Calculated properties

According to DFT-PBE, rock-salt TiN (Fm-3m) has a near-Fermi-level density of states (DOS, window half-width ≈ 0.2 eV) of 0.429 states/eV per atom, a ⟨v_F⟩ of 6.954 10⁵ m/s, a Hill shear modulus of 189.2 GPa, a Young's modulus (Voigt–Reuss–Hill average) of 462.5 GPa, a c11 of 584.4 GPa and a c12 of 124.0 GPa. Experiment gives it a shear modulus of 176.2 GPa, a Young's modulus of 440 GPa, a C11 of 625 GPa (cubic) and a C12 of 165 GPa (cubic).
According to LDA+U, hexagonal Br1 Mn1 N1 (P-6m2) (at 4 GPa) (remark: not the ground state) has a magnetization M of 1.33 μB/atom.
According to DFT-PBEsol, YGaO3 (C2/m) has a volume of 13.4 Å3/atom.
At the DFT-PBE level, rhombohedral In1 N2 Sc1 (R-3m) shows a static relative permittivity of 49.9.
At the rVV10 level, monoclinic Mo4 S1 Se7 (Pm) (+2.4% uniaxial strain along [100], other dimensions held) shows a hole effective mass (harmonic mean over directions) of 0.842 m₀.
At the DFT (r2SCAN) level, tetragonal Bi1 Cl4 La3 O4 (I4mm) (remark: doubtful) shows an effective mass of electrons of 1.13 m₀.
According to DFT (LDA), rhombohedral B1 Ga1 N2 (R3m) (at 5 GPa) has a volume of 8.3 Å3/atom.
According to MACE-MPA-0+D3(BJ) (machine-learned potential), orthorhombic bismuth oxychloride (Pnma) has a volume of 19.3 Å3/atom. Measurements on BiOCl (P4/nmm) find a volume of 18.59 Å³/atom (diffraction).
According to r2SCAN+rVV10, monoclinic S1 Se3 W2 (Cm) (-1.5% biaxial strain in the (100) plane) has a calculated VBM–CBM gap of 1.21 eV.
At the PET-OMat-S (machine-learned potential) level, L12 trinickel silicide (+2% biaxial strain in the (001) plane) shows a strain-induced change in total energy of 8.103 meV/atom and an average in-plane stress (tensile positive) of 5.699 GPa.
At the DFT-PBEsol level, monoclinic C1 Ge3 O8 (C2) shows a softest optical mode frequency at q = 0 (negative if unstable) of 97.77 cm⁻¹.
At the MACE-MPA-0 (machine-learned potential) level, hexagonal Mo3 Ni4 W1 (P-6m2) shows a softest optical mode frequency at q = 0 (negative if unstable) of 41.19 cm⁻¹.
According to DFT-PBE, PdAl4 (Ccce) has a volume of 17.7 Å3/atom.
At the MACE-MPA-0 (machine-learned potential) level, trigonal Co1 Ni1 Pd1 Si6 (P3m1) shows a Hill shear modulus of 43.34 GPa, a Young's modulus (Voigt–Reuss–Hill average) of 119.7 GPa, a c11 of 220.4 GPa, a c12 of 131.4 GPa, a c13 of 142.7 GPa and a c33 of 241.8 GPa.
According to DFT-PBE, monoclinic N2 Nb1 Ta1 (C2/m) has a formation energy from the elements of -0.96 eV/atom.
At the DFT (LDA) level, zinc-blende tin carbide shows a bulk modulus of 143 GPa.
At the SevenNet-0+D3(BJ) (machine-learned potential) level, Th2N2S (I4/mmm) shows a formation energy from the elements of -2.01 eV/atom.
At the DFT (r2SCAN) level, triclinic Cu4 O4 V1 (P-1) shows a maximum atom-resolved spin moment of 1.050 μB.
According to optB86b-vdW, trigonal silicon dicarbide (P-3m1) (-1% biaxial strain in the (0001) plane) has a strain-induced change in total energy of 3.368 meV/atom and an average in-plane stress (tensile positive) of -5.877 GPa.
According to DFT-PBEsol, cubic Al1 W3 (Fm-3m) has a volume of 15.3 Å3/atom.
At the SevenNet-0 (machine-learned potential) level, tetragonal Cr1 N2 Ta1 (P4/mmm) shows a formation energy from the elements of -0.71 eV/atom.
At the PET-OMat-S (machine-learned potential) level, Ni3Hg2Ga (P4/mmm) (+0.75% uniaxial strain along [110]) shows a strain-induced change in total energy of 0.255 meV/atom and a uniaxial stress (tension positive) of 0.756 GPa.
At the DFT-PBEsol level, orthorhombic Ge1 Hf2 O8 Sn1 (Immm) (remark: without LO-TO splitting) shows a top zone-centre optical mode of 778 cm⁻¹.
At the DFT-PBEsol level, SrRuO3 (I4/mcm) shows a magnetization M of 0.32 μB/atom. As measured, SrRuO3 (orthorhombic distorted perovskite (GdFeO3 type), Pnma) has a saturation moment per atom of 0.28 μB (high-field magnetization).
At the PBE+D3(BJ) level, monoclinic Bi1 Se4 V1 (P2_1/m) (started as P21/m) shows a calculated VBM–CBM gap of 0.00 eV.
At the DFT-PBEsol level, orthorhombic C1 O4 Si1 (C222_1) shows a hole effective mass (harmonic mean over directions) of 1.944 m₀.
At the DFT-PBEsol level, monoclinic C1 N2 Zr3 (C2/m) (C2/m order with 56% unlike pairs) shows a near-Fermi-level density of states (DOS, window half-width ≈ 0.4 eV) of 0.273 states/eV per atom and an energy relative to the C2/m ordering with 50% unlike pairs of -0.417 meV/atom.
According to DFT-PBEsol, Rb2AgI3 (P-3m1) has an effective mass of electrons of 0.28 m₀.
According to DFT-PBE, hexagonal Al1 C2 Nb1 (P-6) has a near-Fermi-level density of states (DOS, window half-width ≈ 0.4 eV) of 0.467 states/eV per atom.
At the DFT-PBEsol level, trigonal C1 Hf3 N2 (P-3m1) (+2% uniaxial strain along [0001]) shows a near-Fermi-level density of states (DOS, window half-width ≈ 0.2 eV) of 0.264 states/eV per atom.
At the MACE-MPA-0 (machine-learned potential) level, Ba3ZrPb2O9 (P-3m1) shows a softest optical mode frequency at q = 0 (negative if unstable) of -94.58 cm⁻¹.
At the DFT-PBE level, tetragonal Co2 Fe1 Pd1 (P4mm) shows a unit cell dimension a of 2.636 Å, a c-axis length of 7.119 Å, a calculated density of 9.407 g/cm³, an average distance from each atom to its closest neighbor of 2.502 Å, a minimum distance from Fe to its nearest neighbors of 2.526 Å and a distance from Fe to its farthest first-shell neighbor of 2.689 Å.